Calculated properties

1. Ba2H3NO6 in P-62m, (0001) in-plane biaxial strain of +3.6%: WC strain energy Es 10.34 meV per atom, average in-plane stress (tensile positive) 3.443 GPa
2. body-centered cubic Ta: PET-OMat-S (machine-learned potential) atomic volume 18.2 A^3/atom; vs experiment: volume 18.06 Å³/atom (diffraction)
3. CsTlBr3 in Pm-3m, -3% uniaxial strain along [110]: PET-OMAD-S (machine-learned potential) strain energy Es 1.897 meV per atom, stress along the uniaxial loading direction (positive for tension) -0.537 GPa
4. Mg2SSe in P-4m2: r2SCAN ρ 2.725 g/cm3, mean nearest-neighbor separation 2.488 Å, unit-cell edge length a 4.100 Å, cell parameter along the c axis 5.787 Å, mean Mg-site bond distance (CN = 4) 2.510 Å
5. CoNi2Cu3 in Pmmm, -1% uniaxial strain along [010]: EAM (force field) strain energy Es 0.374 meV per atom, stress along the uniaxial loading direction (positive for tension) -1.009 GPa
6. scandium aluminum nitride (Sc5AlN6) in C2/m: PBEsol (remark: doubtful: the gap is so narrow that the bands may be crossed or inverted) calculated Eg 0.13 eV
7. magnesium zinc oxide (MgZn2O3) in Cc, uniaxial ε_[001] = -4.5%, ε⊥ = 0: optB88-vdW calculated Eg 1.87 eV; vs experiment: MgZn2O3 (alloy, P63mc): band gap 3.99 eV (film, optical transmission)
8. 2H-GaS: PBE+D3(BJ) lowest zone-centre optic mode frequency (negative when imaginary) 22.96 cm⁻¹
9. beta-LaSc3B4O12 in R32: WC calculated Eg 4.31 eV
10. lanthanum neodymium chromium oxide (LaNdCrO4) in I4mm: PBEsol ρ 6.858 g/cm3, mean nearest-neighbor separation 2.182 Å, unit-cell edge length a 3.967 Å, cell parameter along the c axis 12.28 Å, mean Cr-site bond distance (CN = 4) 1.983 Å
11. hexagonal BN, (0001) in-plane biaxial strain of -2.25%: rev-vdW-DF2 unit-cell edge length a 2.453 Å, cell parameter along the c axis 6.521 Å, ρ 2.425 g/cm3, mean nearest-neighbor separation 1.417 Å, shortest B–neighbor distance in the first coordination shell 1.417 Å, distance from boron to the furthest atom in its first coordination sphere 1.417 Å; vs experiment: unstrained BN (h-BN, P63/mmc): a = 2.504, c = 6.66 Å (298 K, X-ray structural analysis); unstrained BN (hexagonal, P63/mmc): density 2.3 g/cm³
12. Ga6P4SbAs in Pm: HSEsol calculated Eg 1.28 eV
13. W: PBE elastic stiffness coefficient c44 143.6 GPa, Poisson's ratio (Voigt–Reuss–Hill average) 0.290, aggregate compressional wave velocity VP 5.153 km/s, transverse wave speed cT in a polycrystalline solid 2.801 km/s, Debye characteristic temperature from elastic data 368.2 K; vs experiment: C44 160.83 GPa (cubic, single crystal, 297 K), Poisson's ratio 0.28 (bulk), longitudinal speed of sound 5183 m/s, transverse speed of sound 2890 m/s, or 2.89 km/s (298 K, annealed), Debye temperature 310 K (3-layer polytype, calorimetric, fitted where Cm = half of 3R)
14. lead hafnium tin oxide (Pb2HfSnO6) in P4/mmm: SevenNet-0 (machine-learned potential) atomic volume 14.2 A^3/atom
15. B1 LaAs, at a pressure of 3 GPa: PET-OMat-S (machine-learned potential) (remark: without LO-TO splitting) highest-frequency Γ mode without LO–TO splitting 124 cm⁻¹
16. cobalt nickel silicide (Co3NiSi8) in Cmmm, +3% [100] uniaxial strain: revPBE electronic density of states near the Fermi level (within about 0.4 eV) 0.278 states/eV per atom